Benchmark for C15 LaRu2 (Fd-3m)

Lattice constant a
- calculated, BLYP: 7.857 Å
- calculated, PBE+D3: 7.627 Å
- calculated, r2SCANh: 7.716 Å
- calculated, r2SCAN meta-GGA: 7.688 Å
- calculated, DFT-LDA: 7.543 Å
- calculated, DFT (PBE): 7.711 Å
- calculated, SCAN: 7.651 Å
- calculated, DFT (PBEsol): 7.599 Å
- calculated, AM05: 7.589 Å
- calculated, HSE06+D3: 7.523 Å
- calculated, PBE0: 7.649 Å
- calculated, BEEF-vdW: 7.749 Å
- calculated, r2SCAN+D3: 7.64 Å
- calculated, vdW-DF-cx: 7.614 Å
- expt.: 7.703 Å (cubic Laves phase)
- expt.: 7.71 Å (diffraction)
- expt.: 7.702 Å (experimental value quoted from Compton and Matthias)
- expt.: 7.763 Å (diffraction)

Volume
- calculated, vdW-DF3-opt2: 18.68 Å³/atom
- calculated, BEEF-vdW: 19.39 Å³/atom
- calculated, rev-vdW-DF2: 18.74 Å³/atom
- calculated, DFT (PBEsol): 18.3 Å³/atom
- calculated, B3LYP: 19.87 Å³/atom
- calculated, MACE-MPA-0 (a learned potential that was trained on PBE), at its own relaxed structure and not DFT's: 19.06 Å³/atom
- calculated, SevenNet-0 (machine-learned potential): 19.22 Å³/atom
- calculated, revTPSS: 18.45 Å³/atom
- calculated, revPBE+D3: 18.25 Å³/atom
- calculated, DFT-LDA: 17.88 Å³/atom
- calculated, PBE0: 18.65 Å³/atom
- calculated, r2SCAN meta-GGA: 18.87 Å³/atom
- calculated, HSE06 hybrid DFT: 18.59 Å³/atom
- calculated, r2SCANh: 19.14 Å³/atom
- expt.: 19.05 Å³/atom (diffraction)
- expt.: 19.49 Å³/atom (diffraction)
- expt.: 19.10 Å³/atom (diffraction)

Band gap
- calculated, optPBE-vdW: 0.00 eV
- calculated, r2SCAN+rVV10: 0.00 eV
- calculated, r2SCAN meta-GGA: 0.00 eV
- calculated, HSE06 hybrid DFT: 0.00 eV
- calculated, DFT-LDA: 0.00 eV
- calculated, DFT (PBEsol): 0.00 eV
- calculated, PBEsol+SOC: 0.00 eV
- calculated, WC: 0.00 eV
- calculated, PBE+SOC: 0.00 eV
- calculated, DFT (PBE): 0.00 eV
- calculated, SCAN: 0.00 eV
- expt.: 0 eV (Laves, a metal, no gap)